Mg7ZnO8 (Cmmm, orthorhombic), Au_{Mg} center (site 3 of 3), 7.14% Au-doped by LDA -> calculated widest band gap in the vicinity of the Fermi level 1.364 eV, calculated energy gap between occupied and unoccupied states 0.297 eV
LaCu2Si2 (I4/mmm, tetragonal), (1 0 0) slab, 8.2 Å thick film by GGA-PBE (remark: doubtful: it includes the strain energy of another functional's geometry) -> surface formation energy 1.41 J m⁻²
SiPb (P63mc, hexagonal), (10-10) slab, 7.7 Å thick film by SevenNet-0 (machine-learned potential) -> surface formation energy 0.41 J m⁻²
TiTaNbC3 (Cm), neutral Ta-on-Ti antisite, under +0.75% of biaxial strain in the (10-10) plane, 24-atom cell, from the pure elements by LDA -> ΔE_f 0.49 eV
Li3Ag3Cl5Br (P3m1), neutral Ag vacancy (site 2 of 3), 36-atom cell, from the pure elements by PET-OMat-S (machine-learned potential) -> ΔE_f 0.05 eV
zirconium ditelluride (P-3m1, trigonal), Br_{Te} center, 5.56% Br-doped, under -0.75% (0001) epitaxial strain by LDA (remark: doubtful: the k-mesh, or the interpolation on it, may be too coarse) -> average DOS within approximately ±0.4 eV of the Fermi level 0.370 states/eV per atom
Ga2AlPAs2 (I-4m2, tetragonal) by GGA-PBEsol -> bulk modulus B 75 GPa
demicheleite-(Br) (bismuth sulfobromide), Te_{Br} center, 12.5% Te-doped by HSE06+D3(BJ) -> calculated energy gap between occupied and unoccupied states 0.912 eV, net spin magnetic moment per cell 1 μB, maximum atom-resolved spin moment 0.456 μB
Ta2Mo (Fmmm) by PET-MAD-S 1.6 (machine-learned potential) (remark: without LO-TO splitting) -> maximum zone-center phonon frequency (no LO-TO splitting) 176 cm⁻¹
Ca3CdO4 (P4/mmm, tetragonal) by GGA-PBEsol -> lattice constant a 3.361 Å, unit cell dimension c 9.454 Å, density 4.612 g/cm³, average nearest-neighbor distance 2.348 Å, minimum atomic pair distance r_min 2.319 Å
ZrHf3O8 (C222, orthorhombic) by MACE-MPA-0 (machine-learned potential) -> shear modulus (VRH average) 42.57 GPa, Hill-averaged Young's modulus 117.4 GPa, highest Gamma-point phonon wavenumber of the calculated cell 702.2 cm⁻¹, Poisson's ratio from the Hill-averaged bulk and shear moduli 0.379, speed of sound (longitudinal, polycrystalline) 5.501 km s⁻¹, transverse sound velocity v_t of the polycrystalline aggregate 2.426 km s⁻¹
CoNiB2 (Amm2, orthorhombic), (0 1 0) slab, 8.8 Å thick film by LDA -> vacuum work function 5.12 eV
hexagonal La2O3 (P-3m1) by HSE -> calculated widest band gap in the vicinity of the Fermi level 5.328 eV, calculated energy gap between occupied and unoccupied states 5.328 eV; vs lab value: band gap 5.4 eV (single crystal, optical absorption edge)
magnesium metagermanate (C2/m, monoclinic), (0 0 1) slab, 5.9 Å thick film by GGA-PBE -> E_vac − E_CBM 4.45 eV
YTaO4 (P21) by GGA-PBEsol -> lattice constant a 5.134 Å, lattice parameter b 5.180 Å, unit cell dimension c 5.338 Å, density 7.880 g/cm³, average nearest-neighbor distance 2.037 Å, ∠(a, c) of the conventional cell 97.60 degrees; vs lab value: YTaO4 (phase not stated): density 7.5 g/cm³ (Nb-activated phosphor)
LaY3Zr4O14 (R-3m, rhombohedral) by LAK -> electron effective mass 0.81 mₑ